{"compound": "tetragonal Ge2 La1 Pt2 (111)", "space_group": "P4/nmm", "method": "r2SCAN+rVV10", "electron work function [eV]": 3.98}
{"compound": "hexagonal Ga1 Ge1 Ti6 (10-10)", "space_group": "P-6m2", "method": "r2SCAN", "specific surface energy [J m⁻²]": 1.98}
{"compound": "rhombohedral Na1 Se8 V6", "space_group": "R-3", "method": "r2SCAN+rVV10", "calculated electronic band gap [eV]": 0.00}
{"compound": "orthorhombic Ag1 P1 Se1 (211)", "space_group": "Pnma", "method": "r2SCAN", "electron work function [eV]": 5.28}
{"compound": "InOBr", "space_group": "Pmmn", "method": "r2SCAN+rVV10", "atomic volume [Å³/atom]": 21.2}
{"compound": "orthorhombic Hf1 O2", "space_group": "Pca2_1", "method": "DD-r2SCANH with spin-orbit coupling", "calculated electronic band gap [eV]": 6.83, "experimental value": "Hf1 O2 (phase not stated): band gap 5.8 eV"}
{"compound": "orthorhombic Al2 Fe1 Hf2 V1", "space_group": "Amm2", "method": "r2SCAN", "atomic volume [Å³/atom]": 16.3}
{"compound": "tetragonal Pt3 Sb1 (110)", "space_group": "I4/mmm", "method": "r2SCAN", "electron work function [eV]": 4.61}
{"compound": "tetragonal Al2 Ce1 Ga2 (112)", "space_group": "I4/mmm", "method": "r2SCAN", "specific surface energy [J m⁻²]": 0.82}
{"compound": "monoclinic In1 Li5 Se4", "space_group": "P2_1/m", "method": "r2SCAN+rVV10", "E_f [eV per atom]": -1.23}
{"compound": "hexagonal Bi3 Sr5", "space_group": "P6_3/mcm", "method": "PBEsol", "calculated electronic band gap [eV]": 0.00}
{"compound": "trigonal Ba1 C2 Ca1 O6", "space_group": "P321", "method": "an estimate of Ce³⁺'s light (r2SCAN+U ΔSCF and a learned potential's force constants, scaled to measurement)", "estimated Ce³⁺ 5d→4f emission energy [eV]": 3.27}
{"compound": "rhombohedral Al1 As1 Ga1 P1", "space_group": "R3m", "system": "Al vacancy defect (v_Al)", "method": "r2SCAN, against HSE06's band edges", "donor ionization energy ΔE_D from the conduction band edge [eV]": 1.36, "acceptor ionisation energy (E_A − E_V) [eV]": 0.74, "energy separation between the deepest defect level and the nearest band edge [eV]": 0.97}
{"compound": "rhombohedral Co5 U1", "space_group": "R-3m", "system": "non-spin-polarized", "method": "r2SCAN", "atomic volume [Å³/atom]": 12.2, "experimental value": "Co5 U1 (R-3m): volume 13.32 Å³/atom (diffraction)"}
{"compound": "ZrNb5C4", "space_group": "C2/m", "method": "r2SCAN", "bulk modulus K [GPa]": 230}
{"compound": "2H-VS2", "method": "r2SCAN+rVV10", "density ρ [g cm⁻³]": 3.59, "formation energy ΔE_cp relative to the most competing phases [meV atom⁻¹]": 14, "cohesion energy [eV per atom]": 4.75}
{"compound": "tetragonal Ge1 O8 Zr3", "space_group": "I-42m", "method": "HSE06", "calculated minimum direct band gap [eV]": 5.97, "calculated band gap including spin-orbit coupling [eV]": 5.77, "density ρ [g cm⁻³]": 6.03, "formation energy ΔE_cp relative to the most competing phases [meV atom⁻¹]": 6}
{"compound": "cubic Ir1 Pt7", "space_group": "Fm-3m", "system": "neutral Pt vacancy defect (v_Pt)", "method": "r2SCAN with the RPA's correction", "Pt vacancy formation energy with RPA correction [eV]": 0.69}
{"compound": "trigonal Ba24 O36 W1 Zr5", "space_group": "P-3", "method": "HSEsol", "calculated electronic band gap [eV]": 1.30}
{"compound": "orthorhombic Bi1 Ga1 Te1", "space_group": "Pnma", "method": "derived from a search for surface states (r2SCAN+rVV10)", "remark": "may differ on a face or cut of like energy", "surface band gap as a percentage of the bulk gap at the semi-local level [%]": 100}
{"compound": "rhombohedral Nb1 Ta6", "space_group": "R-3", "method": "r2SCAN+rVV10", "E_f [eV per atom]": 0.00}
{"compound": "trigonal Ga4 In2 O9", "space_group": "P-3c1", "method": "HSE06", "calculated minimum direct band gap [eV]": 3.75, "calculated band gap including spin-orbit coupling [eV]": 3.68}
{"compound": "orthorhombic Cu2 Hg1 Se2 Sn1 Te2", "space_group": "Fmm2", "method": "r2SCAN+rVV10", "bulk modulus K [GPa]": 56}
{"compound": "cubic Cl4 Hg3 O1", "space_group": "P2_13", "method": "DD-r2SCANH with spin-orbit coupling", "calculated electronic band gap [eV]": 3.68}